According to r2SCAN, Pb$_2$V$_2$O$_7$ (C2/m) has a cell volume per atom of 16.2 Å^3/atom. As measured, Pb2V2O7 (P21/c) has a volume of 14.86 Å³/atom (diffraction).
According to r2SCAN+rVV10, Rh$_5$Bi$_8$(103) surface (C2/m) has a γ$_{surf}$ of 0.74 J m⁻².
According to r2SCAN+rVV10, K$_2$SbOF$_5$ (P3$_1$) has a ρ of 3.83 g/cc and a crystal binding energy relative to isolated atoms of 4.00 eV per atom.
According to r2SCAN+rVV10, Li$_3$SbSe$_4$(010) surface (Pmn2$_1$) has an ionization potential (IP) of 6.16 eV.
According to r2SCAN, Sc$_3$ZrP$_4$ (Pm-3m) has a shear modulus G of 79 GPa and a Young's modulus of 192 GPa.
According to PBEsol, YZrAsS (R3m) has a ρ of 5.92 g/cc, an energy above the convex hull of competing phases of 77 meV per atom and a DOS at E$_F$ of 0.03 per eV per atom.
At the HSE06+D3 level, LiCuZnGeS4 (I-4) shows a cell volume per atom of 18.4 Å^3/atom.
According to r2SCAN+rVV10, SnAs$_3$ (R-3m) has a shear modulus G of 27 GPa and a Young's modulus of 67 GPa.
At the r2SCAN level, Gd6WO12 (R-3) shows a heat of formation of -3.53 eV per atom. When Gd6WO12 (phase not stated) is measured, the formation enthalpy is -6410.3 kJ/mol (298 K).
At the r2SCAN level, Ba$_3$Sr$_4$Ge$_{13}$(001) surface (P2$_1$/m) shows a WF of 1.63 eV.
At the r2SCAN+rVV10 level, Mg$_4$GeBiI (P-3m1) shows a cell volume per atom of 26.8 Å^3/atom.
At the HSE06 level, ScInSe2 (R-3m) shows a theoretical band gap of 0.49 eV.
According to r2SCAN, SnGe$_2$(001) surface (Imma) has an ionization potential (IP) of 4.39 eV.
According to the study of adsorption in HSE06 (starting from r2SCAN+rVV10's structures), Ba$_{19}$Se$_{21}$(100) surface (C2/m) has a ΔE_H* (HSE06) of 0.42 eV.
According to r2SCAN+U, Mg$_4$Fe$_8$(PO$_4$)(SO$_4$)$_7$F$_8$ (P1) (remark: the magnetic order is undecided) has a maximum local magnetic moment of 3.97 μB, a magnetization of 0.02 T and an energy of the lowest non-ferromagnetic order relative to the ferromagnetic state of -10 meV per magnetic atom.
According to r2SCAN, Hf$_2$Cu$_2$Ga$_3$(001) surface (Cmcm) has a γ$_{surf}$ of 1.63 J m⁻².
According to r2SCAN+U, NaCu$_3$O$_4$ (Pm-3n) has a shear modulus G of 46 GPa and a Young's modulus of 127 GPa.
At the r2SCAN level, Y$_3$Zr$_2$Sn$_2$Sb(001) surface (I4/mmm) (remark: on the Y side of (001), next to Y) shows an energy of dissociatively adsorbed CH$_4$ with adjacent fragments, using the r²SCAN functional of 0.85 eV.
According to r2SCAN, NaPr$_2$RuO$_6$ (P2$_1$/c) (remark: 4f moments left out) has a net magnetic moment μ of 0.00 μ_B/atom.
According to r2SCAN, Ba$_2$In$_2$O$_5$(001) surface (I4$_1$22) has a γ$_{surf}$ of 0.79 J m⁻².
According to r2SCAN+rVV10, CsMgSiTe$_3$ (P-31m) has a net magnetic moment μ of 0.00 μ_B/atom.
At the band alignment (HSE06, as a correction to r2SCAN+rVV10) level, ordered Mg$_{0.75}$Zn$_{0.25}$Te(010) surface (Pmn2$_1$) shows a CBM energy above the H⁺/H₂ level at pH 7 (HSE06) of 0.78 eV, a HSE06 driving force for water oxidation at pH 7 of 1.03 eV and a lesser of the H₂ and O₂ evolution margins in neutral water at the lowest-energy facet with the HSE06 hybrid functional of 0.78 eV.
According to r2SCAN+D4, Ir$_3$Pt$_2$Bi$_2$Sb$_4$ (P-3m1) has a net magnetic moment μ of 0.00 μ_B/atom.
At the r2SCAN level, Li$_4$CaMg$_4$ (I4/mmm) shows a DOS at E$_F$ of 0.436 per eV per atom.
At the r2SCAN+rVV10 level, Sr$_6$Bi$_2$Te$_3$ (C2/m) shows a net magnetic moment μ of 0.00 μ_B/atom.
At the r2SCAN+U ΔSCF, scaled to measurement level, LiBaMgGaSiN$_4$ (I4$_1$/a) shows an estimated position of the lowest-energy 4f–5d absorption of trivalent cerium of 2.46 eV.
At the r2SCAN level, MgIrGa(100) surface (Pnma) shows a r2SCAN molecular adsorption energy of CH$_4$ of -0.10 eV.
According to r2SCAN, NiPt (R-3m) has a ρ of 15.85 g/cc, an energy above the convex hull of competing phases of 109 meV per atom, a crystal binding energy relative to isolated atoms of 5.19 eV per atom and a DOS at E$_F$ of 1.11 per eV per atom.
According to r2SCAN, Ta$_2$AlC (P-3m1) has a heat of formation of -0.48 eV per atom.
At the r2SCAN level, the (010) surface of Ca3Y2GeS4 (Cm) shows a γ$_{surf}$ of 0.61 J m⁻².
At the r2SCAN+rVV10 level, Cu$_3$Ga$_4$Se$_8$ (I-4m2) shows a ρ of 5.51 g/cc, an energy above the convex hull of competing phases of 8 meV per atom, a crystal binding energy relative to isolated atoms of 3.64 eV per atom and a DOS at E$_F$ of 0.44 per eV per atom.
At the r2SCAN level, ZnV$_2$O$_6$ (C2/m) shows a bulk modulus K of 31 GPa. Measurements on ZnV2O6 (monoclinic ambient phase, C2/m) find a bulk modulus of 129 GPa (300 K, high-pressure synchrotron powder XRD).